First-principles data

We ran r²SCAN, at 300 K with vibrations on Ga2SiO5 in Pnnm and found that its mean atomic volume at room temperature (r²SCAN, lattice vibrations included) is 11.77 A^3/atom.

We ran r²SCAN+rVV10, at 300 K with vibrations on Ga2GeTe in I-42d and found that its mean atomic volume at room temperature (r²SCAN, lattice vibrations included) is 26.36 A^3/atom.

When Sr2RuH6 in Fm-3m is calculated with r²SCAN, at 300 K with vibrations, the mean atomic volume at room temperature (r²SCAN, lattice vibrations included) is 12.59 A^3/atom. When it is measured, the volume is 12.19 Å³/atom (diffraction).

We ran r²SCAN, at 300 K with vibrations on rock-salt TiC in Fm-3m and found that its mean atomic volume at room temperature (r²SCAN, lattice vibrations included) is 10.23 A^3/atom. Experiment gives it a volume of 10.13 Å³/atom (diffraction).

We ran r²SCAN, at 300 K with vibrations on Eu3SnO in Pm-3m and found that its mean atomic volume at room temperature (r²SCAN, lattice vibrations included) is 25.43 A^3/atom.

When Th2C2As in C2/c is calculated with r²SCAN, at 300 K with vibrations, the mean atomic volume at room temperature (r²SCAN, lattice vibrations included) is 20.62 A^3/atom.

We ran r²SCAN, at 300 K with vibrations on Ca2ZrTiSi2O10 in P-1 and found that its mean atomic volume at room temperature (r²SCAN, lattice vibrations included) is 12.24 A^3/atom.

When chalcopyrite CdSiAs2 is calculated with r²SCAN+rVV10, at 300 K with vibrations, the mean atomic volume at room temperature (r²SCAN, lattice vibrations included) is 23.82 A^3/atom.

We ran r²SCAN, at 300 K with vibrations on Ti2GaN in P63/mmc and found that its mean atomic volume at room temperature (r²SCAN, lattice vibrations included) is 13.03 A^3/atom.

We ran r²SCAN, at 300 K with vibrations on MoRhP in Pnma and found that its mean atomic volume at room temperature (r²SCAN, lattice vibrations included) is 13.65 A^3/atom.

We ran r²SCAN, at 300 K with vibrations on Ti5Te4 in I4/m and found that its mean atomic volume at room temperature (r²SCAN, lattice vibrations included) is 22.04 A^3/atom. When Ti5Te4 (I4/m) is measured, the volume is 21.65 Å³/atom (diffraction).

When Ca3Ga5 in Cmcm is calculated with r²SCAN, at 300 K with vibrations, the mean atomic volume at room temperature (r²SCAN, lattice vibrations included) is 22.51 A^3/atom.

When B6O in R-3m is calculated with r²SCAN, at 300 K with vibrations, the mean atomic volume at room temperature (r²SCAN, lattice vibrations included) is 7.41 A^3/atom. Measurements on B6O (R-3m) find a volume of 7.37 Å³/atom (diffraction).

When CoTi4S8 in C2/m is calculated with r²SCAN, at 300 K with vibrations, the mean atomic volume at room temperature (r²SCAN, lattice vibrations included) is 17.96 A^3/atom.

We ran r²SCAN+rVV10, at 300 K with vibrations on Cs2Na2B10O17 in C2/c and found that its mean atomic volume at room temperature (r²SCAN, lattice vibrations included) is 12.15 A^3/atom. When Cs2Na2B10O17 (C2/c) is measured, the volume is 12.22 Å³/atom (diffraction).